Calculated properties

We ran r²SCAN+U on Cr3 Mn2 Mo1 O8 [R-3m, no. 166] and found that its calculated E_gap is 2.17 eV.
When Ca1 Ge1 Sr1 [Pnma, no. 62] is calculated with DFT-HSE06, the calculated E_gap is 0.86 eV.
When CsPO2F2 [Imma] is calculated with DFT-HSE06, the calculated E_gap is 6.87 eV.
When Na1 O2 Sb1 [C2/c, no. 15] is calculated with DD-r²SCANH with spin-orbit coupling, the calculated E_gap is 3.03 eV.
When O3 Pb2 Rb2 [R32, no. 155] is calculated with HSE06 with spin-orbit coupling, the calculated E_gap is 1.76 eV.
When Lu4 O14 Re1 V3 [R-3m, no. 166] is calculated with PBE0, the calculated E_gap is 1.94 eV.
When CdGeP2 chalcopyrite is calculated with r²SCANh, the calculated E_gap is 1.79 eV. In the lab, CdGeP2 (I-42d) shows a band gap of 1.8 eV.
We ran r²SCANh on In1 Li1 O2 [I4_1/amd, no. 141] and found that its calculated E_gap is 3.38 eV. In the lab, In1 Li1 O2 (I41/amd) shows a band gap of 4.0 eV (tetragonal, powder, UV-vis diffuse reflectance).
We ran r²SCAN+rVV10 on Cl3 Hg1 Tl1 [P3_121, no. 152] and found that its calculated E_gap is 2.22 eV. Experiment gives Cl3 Hg1 Tl1 (Pnma) a band gap of 2.74 eV (single crystal, 292 K, optical absorption edge).
When Ba4 Cd1 P4 Zn1 [I222, no. 23] is calculated with r²SCAN+rVV10, the calculated E_gap is 0.95 eV.
When SnIr2Se5 [P2/m] is calculated with DFT-HSE06, the calculated E_gap is 1.12 eV.
When Al1 O4 P1 [Cc, no. 9] is calculated with r²SCAN0, the calculated E_gap is 8.83 eV. Measurements on Al1 O4 P1 (phase not stated) find an optical gap of 8.1 eV.
We ran DFT-HSE06 on I1 N1 Th1 [Pmmn, no. 59] and found that its calculated E_gap is 3.77 eV.
When Br4 O1 W1 [I4, no. 79] is calculated with an optimally tuned hybrid with spin-orbit coupling, the calculated E_gap is 2.00 eV.
When As2 Mo1 Ru1 [Pmn2_1, no. 31] is calculated with DFT-HSE06, the calculated E_gap is 0.00 eV.
When B1 Li1 O4 Zn2 [Pmn2_1, no. 31] is calculated with DFT-r2SCAN, the calculated E_gap is 3.53 eV.
When Ac1 Cl6 La1 [P-6, no. 174] is calculated with DD-r²SCANH with spin-orbit coupling, the calculated E_gap is 7.35 eV.
When La2 Ni9 Sb1 [Cmmm, no. 65] is calculated with DFT-r2SCAN, the calculated E_gap is 0.00 eV.
When MgSe [P4332] is calculated with GW (G0W0@HSE06), the calculated E_gap is 4.08 eV. In the lab, MgSe (zinc blende, F-43m) shows a band gap of 4.05 eV (300 K).
When Mg1 O4 W1 [Cmcm, no. 63] is calculated with DFT-HSE06, the calculated E_gap is 6.34 eV. In the lab, Mg1 O4 W1 (P2/c) shows an optical gap of 4.17 eV (at an unstated temperature, by ultraviolet–visible spectroscopy, on a sample made by solid-state reaction).
When Cu2 Na2 O11 Si4 [P-1, no. 2] is calculated with DFT-PBE, the calculated E_gap is 0.99 eV.
We ran DFT-HSE06 on vacancy-ordered double perovskite Rb2HfCl6 [Fm-3m] and found that its calculated E_gap is 5.49 eV.
We ran HSE06+D3 on Ag1 I2 O6 [P2_1/c, no. 14] and found that its calculated E_gap is 2.31 eV.
We ran DFT-PBEsol on I1 Na1 O4 [P2_1/c, no. 14] and found that its calculated E_gap is 1.08 eV.
When Re2Te3S [P-1] is calculated with r²SCAN+rVV10, the calculated E_gap is 0.75 eV.
We ran DFT-PBE on LiLaO2 [P21/c] and found that its calculated E_gap is 3.81 eV.
When Be1 Li6 O4 [P4_2/nmc, no. 137] is calculated with DFT-HSE06, the calculated E_gap is 7.15 eV.
When AgHg2Xe2I5 [Cm] is calculated with DFT-HSE06, the calculated E_gap is 2.20 eV.
We ran DFT-r2SCAN on In2 O8 Te1 Ti1 [P2, no. 3] and found that its calculated E_gap is 2.76 eV.
We ran DFT-HSE06 on Br1 F2 Na1 [R-3m, no. 166] and found that its calculated E_gap is 3.07 eV.
When F6 Ti1 Zr1 [Fm-3m, no. 225] is calculated with DFT-HSE06, the calculated E_gap is 2.02 eV.
We ran DFT-r2SCAN on B1 N2 Na3 [P2_1/c, no. 14] and found that its calculated E_gap is 2.20 eV.